YSc2In2N5 (#160)
functional: HSEsol
computed band gap: 2.25 eV

4H-ZnS, sheared by +4.5% between the [11-20] and [1-100] axes
functional: PBEsol
mean distance to the nearest neighbour: 2.313 Å
shortest distance from S to its first shell of neighbours: 2.312 Å
longest distance from S to its first shell of neighbours: 2.328 Å

Li2PdO2 (#71), constrained to the Li2CuO2 lattice
functional: HSEsol
computed smallest direct gap: 3.707 eV

Ge2CO2, ultrathin sheet, biaxial strain ε∥ = +1.5%
functional: PET-MAD-S 1.6 (machine-learned potential)
remark: without LO-TO splitting
highest zone-center phonon: 816 cm-1

CdZnSSe (#187)
functional: HSEsol
computed band gap: 2.08 eV
observed: Cd0.5Zn0.5S0.5Se0.5 (wurtzite, P63mc): band gap = 2.43 eV (film, 300 K, optical transmission)

Bi2Te3, ultrathin sheet
functional: r2SCAN
mean distance to the nearest neighbour: 2.979 Å
height between the outermost atoms: 6.577 Å
lattice constant a: 4.391 Å
lattice constant b: 11.02 Å
mean distance from the Te site to its first shell of neighbours: 3.042 Å

LiZr3Se6 (#164)
functional: PBE+D3(BJ)
volume: 22.2 Å³/atom

MoSSe, ultrathin sheet, in-plane uniaxial ε = +1.6%, ⊥ shortest lattice translation
functional: LDA
energy relative to the unstrained cell: 2.735 meV/atom
uniaxial stress, positive in tension: 1.949 N/m